1. Cd2ZrHfO6 in P4/mmm: DFT-PBEsol volume 13.5 Å³ per atom
2. PbZrO3 in P4mm, +2.4% equibiaxial strain in (100): DFT-r2SCAN volume 15.1 Å³ per atom [observed: unstrained PbZrO3 (Pbam): volume 14.27 Å³/atom (100 K, diffraction)]
3. ZrTiSe4 in I-4m2: GFN1-xTB (tight binding) volume 23.3 Å³ per atom [observed: ZrTiSe4 (P2/m): volume 23.13 Å³/atom (diffraction)]
4. CuZnH3 in Pm-3m, pressurized to 6 GPa: DFT-PBEsol volume 7.7 Å³ per atom
5. RuNiCu in Fmm2, pressurized to 15 GPa: DFT-PBE volume 11.8 Å³ per atom
6. YGaN2 in Pmc21: PET-OMAD-S+D3(BJ) (machine-learned potential) volume 13.9 Å³ per atom
7. CoNiGeSi in Pm: PET-OMat-S (machine-learned potential) volume 12.7 Å³ per atom
8. KLaZrTiO6 in P2/m: DFT-PBE volume 13.3 Å³ per atom